Calculated properties

formula & symmetry & case & theory & result & experimental value \\
\hline
CsCuF6 & R-3m & - & r2SCAN & calculated minimum direct energy gap 1.18 eV & - \\
manganese(III) arsenate & C2/c & transition: Curie & r2SCAN fit to orders, mean field & T$_C$^MFA (total-energy mapping) 33 K & - \\
Be$_2$CaN$_2$ & P$\bar{3}$m1 & compare: structure & RPBE & RPBE equilibrium volume 9.47 Å^3/atom; RPBE enthalpy of formation ΔH$_f$ at 0 K -0.847 eV atom⁻¹ & Be2CaN2 (I4/mcm): volume 10.64 Å³/atom (diffraction) \\
FeMnO$_3$ & C2 & - & PBE+U & magnetic moment per atom 0.00 Bohr magnetons per atom & - \\
SnGaBa & P3m1 & - & r2SCAN & modulus of rigidity 30 GPa; Young's modulus of elasticity 73 GPa & - \\
GaNi$_4$Ca$_2$Si$_3$ & P4mm & - & r2SCAN & bulk modulus B$_0$ 105 GPa & - \\
TiSb2S5 & P2 & - & vdW-DF-cx & cell volume per atom 26.5 Å^3/atom & - \\
AlGaSiO$_4$ & P6$_3$ & - & PBE & D$_{calc}$ 2.99 g/cc; energy above the lowest-energy combination of other phases 101 meV per atom; atomisation energy per atom 5.68 eV atom⁻¹ & - \\
InKSe$_2$ & I$\bar{4}$2d & - & PBE & ΔE$_f$ -0.89 eV atom⁻¹ & - \\
HgTlSi5As3 & R3m & - & r2SCAN+rVV10 & modulus of rigidity 18 GPa; Young's modulus of elasticity 45 GPa & - \\
FeCuF$_6$ & R$\bar{3}$ & - & r2SCAN & D$_{calc}$ 4.24 g/cc; atomisation energy per atom 3.82 eV atom⁻¹ & - \\
WC-type tungsten mononitride & - & - & r2SCAN & bulk modulus B$_0$ 402 GPa & bulk modulus 342 GPa (powder, hydrostatic volume compression) \\
PtPdNiFe & P4$_2$/mmc & - & r2SCAN & largest local moment 3.47 Bohr magnetons; magnetisation μ$_{0M}$ 1.10 T; modulus of the electron spin polarization P(E$_F$) 61 %; energetic preference for ferromagnetism over the lowest-lying alternative ordering 41 meV per magnetic atom & - \\
NiMnBaAs$_2$ & P4/nmm & - & r2SCAN & largest local moment 3.92 Bohr magnetons; magnetisation μ$_{0M}$ 0.00 T; modulus of the electron spin polarization P(E$_F$) 0.0 %; energetic preference for ferromagnetism over the lowest-lying alternative ordering -437 meV per magnetic atom & - \\
PIBr$_2$ & Pnma & - & r2SCAN+D4 & magnetic moment per atom 0.00 Bohr magnetons per atom & - \\
PdGeF$_8$ & Imm2 & - & HSE06 & magnetic moment per atom 0.00 Bohr magnetons per atom & - \\
Cu$_2$N$_2$ICl & Pmn2$_1$ & - & r2SCAN & ΔE$_f$ -0.26 eV atom⁻¹ & - \\
LiYRh4B4 & F222 & - & r2SCAN & D$_{calc}$ 6.61 g/cc; energy above the lowest-energy combination of other phases 46 meV per atom; atomisation energy per atom 5.83 eV atom⁻¹; D(E$_F$) 0.18 per eV per atom & - \\
ScCo$_2$TlSe$_4$ & P$\bar{3}$m1 & - & r2SCAN, by a search for non-collinear orders & M$_{tot}$ (noncollinear) 0.00 μB per formula unit & - \\
Ag$_3$Rb$_2$CsP$_2$ & R$\bar{3}$m & - & HSEsol & calculated minimum direct energy gap 1.94 eV; D$_{calc}$ 5.00 g/cc; energy above the lowest-energy combination of other phases -13 meV per atom & - \\
Lu3RhPt2Sn3 & P-62m & - & r2SCAN & magnetic moment per atom 0.00 Bohr magnetons per atom & - \\
nickel trifluoride & R$\bar{3}$ & - & r2SCAN & bulk modulus B$_0$ 59 GPa & - \\
Zr$_5$Te$_4$ & I4/m & - & PBE & magnetic moment per atom 0.00 Bohr magnetons per atom & - \\
RhLaP & I4$_1$md & temperature: 1200 & PET-MAD, by classical dynamics at 300 K & linear thermal expansivity at room temperature by molecular dynamics using a universal machine-learned force field 11.7 ×10⁻⁶ K⁻¹ & - \\